Calculations on C1 Hf1 Si2 Te8 (P3m1) with rev-vdW-DF2 yield a calculated energy gap of 0.0 eV. Calculations on a 2D slab of calcium cadmium chloride CaCdCl4 (uniaxial ΔL/L_0 = -3% along the in-plane direction orthogonal to a shortest lattice vector) with GGA-PBE yield a calculated energy gap of 4.1 eV. Calculations on paraelectric LiNbO3 (R-3c) (+3% biaxial strain in the (0001) plane) with GGA-PBE yield a calculated energy gap of 2.4 eV. When unstrained LiNbO3 (R3c) is measured, the band gap is 3.88 eV (UV absorption edge). With revPBE+D3(BJ), we obtain for the indium gallium arsenide In3Ga4As7 (R3m) a calculated energy gap of 0.0 eV. Calculations on Ge1 O8 Ti3 (Cmmm) (with the lattice vectors of Sn3GeO8) with PBEsol+U yield a calculated energy gap of 1.4 eV. With SCAN, we obtain for the manganese oxide MnO (R-3m) (uniaxial strain ε = -2% along [11-20]) a calculated energy gap of 1.7 eV. As measured, unstrained MnO (Fm-3m) has a band gap of 3.7 eV. Calculations on Be5Pd intermetallic (F-43m) ((110) biaxial strain, ε = -0.5%) with GGA-PBEsol yield a calculated energy gap of 0.0 eV. Calculations on the scandium aluminum gallium nitride Sc2AlGa3N6 (Cm) (pressure: 3 GPa) with HSEsol yield a calculated energy gap of 3.0 eV. With r²SCAN, we obtain for willemite-II Si3N4 a calculated energy gap of 4.7 eV. Experimentally, Si3N4 (amorphous) has a band gap of 5.0 eV (stoichiometric). Calculations on the magnesium manganese oxide Mg3MnO4 (Pm-3m) ((001) biaxial strain, ε = +2%) with GGA-PBEsol (remark: doubtful) yield a calculated energy gap of 0.9 eV. Calculations on Sc2GaAlO6 (P-6m2) (-2.4% biaxial strain in the (0001) plane) with r²SCAN yield a calculated energy gap of 3.9 eV. Calculations on YScV2Si4S4 (I4mm) (+2.4% biaxial strain in the (001) plane, other dimensions held) with DFT-LDA yield a calculated energy gap of 0.0 eV. With GGA-PBEsol, we obtain for the sodium manganese oxide NaMnO2 (P-1) a calculated energy gap of 1.4 eV. With HSE06@PBE, we obtain for tungstenite (WS2) (P63/mmc) ((0001) biaxial strain, ε = +3%) a calculated energy gap of 1.1 eV. Experiment gives unstrained WS2 (P63/mmc) a band gap of 1.3 eV (approximate). With rSCAN, we obtain for the yttrium gallium nitride YGaN2 (P3m1) (with the lattice vectors of InGaN2) a calculated energy gap of 1.5 eV. Calculations on K3Br2I (P-6m2) (on the lattice of Tl3Br2I) with MS2 yield a calculated energy gap of 4.3 eV. Calculations on the magnesium nickel oxide MgNiO2 (R-3m) with DFT-LDA yield a calculated energy gap of 0.6 eV. With r²SCAN, we obtain for CoAg intermetallic (P4/nmm) a calculated energy gap of 0.0 eV. Calculations on PbHgSeTe (R3m) (at 2 GPa) with GGA-PBE yield a calculated energy gap of 0.0 eV. With TPSS, we obtain for C1 Mg2 Mn6 N1 (P4/mmm) a calculated energy gap of 0.0 eV. With GGA-PBEsol, we obtain for the tantalum niobium carbide Ta2NbC3 (Immm) (uniaxial strain ε = -3.6% along [100]) a calculated energy gap of 0.0 eV. With rev-vdW-DF2, we obtain for Cr1 S2 Se2 W1 (P3m1) (applied [11-20]–[0001] shear of +3.38%) (remark: doubtful: the gap is so narrow that the bands may be crossed or inverted) a calculated energy gap of 0.1 eV. With DFT-LDA, we obtain for HfNbB4 (P6/mmm) a calculated energy gap of 0.0 eV. Calculations on alpha-Ga2O3 (R-3c) with GGA-PBE yield a calculated energy gap of 2.7 eV. In the lab, it shows a band gap of 5.1 eV (α, corundum).